Simulation summary

| Formula | Space group | System | Functional | Volume [Å³ per atom] | experimental value |
|---|---|---|---|---|---|
| ScLi6La | R-3m | - | PET-OMat-S (machine-learned potential) | 22.9 | - |
| MgFeO2 | R-3m | -1.6% biaxial strain in the (0001) plane | DFT-PBEsol | 9.3 | - |
| SmO | Fm-3m | - | LAK | 16.7 | volume 15.52 Å³/atom (diffraction) |
| cubic BaF2 | Fm-3m | - | DFT (r2SCAN) | 20.1 | volume 19.86 Å³/atom (diffraction) |